First-principles data

WCo in Pmma (-0.75% biaxial strain in the (001) plane) was studied in HSE06 hybrid DFT, where its calculated band-gap energy equals 0.00 eV.
BaCu2InS4 in I222 was studied in r²SCAN+SOC, where its density of states N(E) averaged over approximately EF ± 0.2 eV equals 0.417 states/eV per atom.
Within PET-OMat-S (machine-learned potential), orthorhombic Mo5Al in Cmmm is found to have a bulk elastic modulus of 210 GPa.
Within r2SCAN meta-GGA, chalcopyrite silver aluminum ditelluride is found to have a Hill shear modulus of 17.79 GPa, a Hill-averaged Young's modulus of 47.43 GPa, an elastic stiffness c11 of 63.60 GPa, an elastic stiffness c12 of 38.60 GPa, an elastic stiffness c13 of 40.56 GPa and an elastic stiffness c33 of 60.19 GPa.
CuAu-I-type NiMn was studied in DFT (PBEsol) (remark: doubtful: it relaxed to a cell whose proportions differ from the given one's by over 8%), where its density of states N(E) averaged over approximately EF ± 0.4 eV equals 1.069 states/eV per atom, its maximum zone-centre phonon frequency ω_max of the modelled cell equals 279.9 cm-1 and its max. atomic spin moment ms equals 2.714 Bohr magnetons.
Within MACE-MPA-0+D3(BJ) (machine-learned potential), monoclinic GaAgSTe in Cc is found to have a formation energy of -0.37 eV/atom.
Within DFT (PBEsol), tetragonal titanium monoarsenide in P4/nmm is found to have a lowest optical-branch frequency at the BZ center (negative for an imaginary mode) of 88.42 cm-1, a phonon contribution to the basal-plane electrical resistivity at 300 K of 18.68 μΩ·cm, a phonon-limited resistivity along the c axis at 300 K of 71.46 μΩ·cm, a dimensionless electron–phonon coupling λel-ph of 0.396 and an electron mean free path at 300 K of 5.017 nm. Measurements on TiAs (P63/mmc) find a resistivity of 430 μΩ cm (powder, 300 K, four-lead).
Within MACE-MPA-0 (machine-learned potential), VIrGa in P-62m is found to have a Hill shear modulus of 65.71 GPa, a Hill-averaged Young's modulus of 176.8 GPa, an elastic stiffness c11 of 317.1 GPa, an elastic stiffness c12 of 185.2 GPa, an elastic stiffness c13 of 109.4 GPa and an elastic stiffness c33 of 287.2 GPa.
PbTe2 in I4/mcm (+2.25% shear strain between [110] and [001]) was studied in HSE06 hybrid DFT, where its strain energy Es equals 1.104 meV atom⁻¹ and its σ_shear equals 0.474 GPa.
Within PBEsol+DMFT, cubic titanium monoaluminide in Pm-3m (fixed FeAl cell) is found to have a largest local d moment surviving at long times in the paramagnet of 0.143 Bohr magnetons, a largest instantaneous d-shell magnetic moment of 1.660 Bohr magnetons and a quasiparticle mass renormalization of 1.163.
CsAlC2S6 in R-3 was studied in r2SCAN meta-GGA, where its V/N equals 24.5 Å³ per atom.
tetragonal Pd2Ti in I4/mmm (-3% [001] uniaxial strain, lateral dimensions fixed) was studied in HSE06 hybrid DFT, where its density of states N(E) averaged over approximately EF ± 0.2 eV equals 0.463 states/eV per atom, its Fermi-surface average of vF equals 3.983 10⁵ m/s, its strain energy Es equals 10.82 meV atom⁻¹ and its σ (uniaxial, tension positive) equals -7.929 GPa.